With DFT (r2SCAN), we obtain for BaSc6Zr3C6 in C2/m a calculated energy band gap of 0.0 eV.
Calculations on the (120) ZnBeSe₂ surface in Pmn2₁ with DFT (r2SCAN) yield a surface energy σ of 0.4 J m-2.
Calculations on CaYPS in Pmmn with DFT (r2SCAN) yield a net magnetic moment μ of 0.0 μB/atom.
With r2SCAN+rVV10, we obtain for defect chalcopyrite HgGa₂S₄ in I-4 a bulk modulus B_0 of 46 GPa. In the lab, it shows a bulk modulus of 48.1 GPa (defect chalcopyrite, powder, high-pressure experiment).
Calculations on NaHf8BeTe4 in I-4 with r2SCAN+rVV10 yield a ΔE_f of -0.4 eV atom⁻¹.
With DFT (r2SCAN), we obtain for the (110) surface of RhAl2 in Fm-3m a surface energy σ of 1.5 J m-2.
Calculations on the (110) face of Al₂O₂(CN₂) in Cmc2₁ with r2SCAN+rVV10 yield a surface energy σ of 0.7 J m-2.
With r2SCAN+rVV10, we obtain for In8As7P in F-43m a shear modulus G of 29 GPa and an E-modulus of 76 GPa.
With DFT (r2SCAN), we obtain for CaIn2O4 in P4122 a decomposition energy (negative if stable) of 60 meV per atom.
With r2SCAN, against HSE06's band edges, we obtain for N at the O position (N_{O}) in AlPaO₄ in I4₁/amd an E_C − E_D of 3.21 eV, a distance of the deepest charge transition level from the closer band edge of 1.83 eV, an acceptor energy level E_A measured from the top of the valence band of 1.83 eV and a classical barrier for nonradiative carrier capture of 0.43 eV.
With r2SCAN+rVV10, we obtain for SnV2Br6 in P2/m a maximum local magnetic moment of 2.50 μB, a magnetisation μ_0M of 0.00 T and an energetic preference for ferromagnetism over the lowest-lying alternative ordering of -105.3 meV per magnetic atom.
With DFT (r2SCAN), we obtain for BiCuBr₄ in P4₁22 a V/N of 31 A^3/atom.